PBEsol gives monoclinic ScBi2SeS3Cl (Cm) a hole mass (harmonic mean over directions) of 0.628 m_e and an energy of mixing from ScBi2S4Cl and ScBi2Se4Cl in the C2/m structure of -1.001 meV/atom.
PBEsol gives the (10-10) surface plane of hexagonal Nb2IrCo3 (P63/mmc) (thickness t = 4.1 Å) a work function of 4.14 eV.
LDA predicts that the (11-20) surface plane of rhombohedral CaPdCuGa (R3m) (thickness t = 17.1 Å) has a density of states within about 0.2 eV of the Fermi level of 0.487 states/eV per atom.
BLYP+D3(BJ) gives rhombohedral Sr3SnGe2F18 (R32) a mean electron mass of 0.74 electron masses.
HSE06 gives the (001) surface of Ag4Cu (C2/c) (9.2 Å film) (remark: doubtful: it includes the strain energy of another functional's geometry) a surface energy of 0.82 J/m².
PBEsol predicts that monoclinic SnC (C2/m) has a volume of 16.4 Å³ per atom.
Experimentally, undoped LaAlO3 (R-3c) has a band gap of 5.6 eV (single crystal, optical measurement). HSE06 predicts that an indium-for-aluminum substitution in rhombohedral perovskite LaAlO3 (site fraction 1/8) has a theoretical widest gap near the Fermi level of 5.746 eV and a theoretical gap between filled and empty levels of 5.746 eV.
PBEsol predicts that cubic AuAgSb (F-43m) has a density of states within about 0.4 eV of the Fermi level of 0.320 states/eV per atom.